Benchmark for AgFeO2 (R-3m)

Lattice constant c
- calculated, PBEsol: 18.84 Å
- experiment: 18.584 Å (3R delafossite, 300 K, hexagonal setting, powder XRD)

Band gap
- calculated, PBE: 0.00 eV
- calculated, PBEsol: 0.00 eV
- calculated, r²SCAN: 0.00 eV
- calculated, WC: 0.00 eV
- calculated, LAK: 0.00 eV
- experiment: 1.82 eV (optical gap, 3-layer polytype, powder, diffuse reflectance)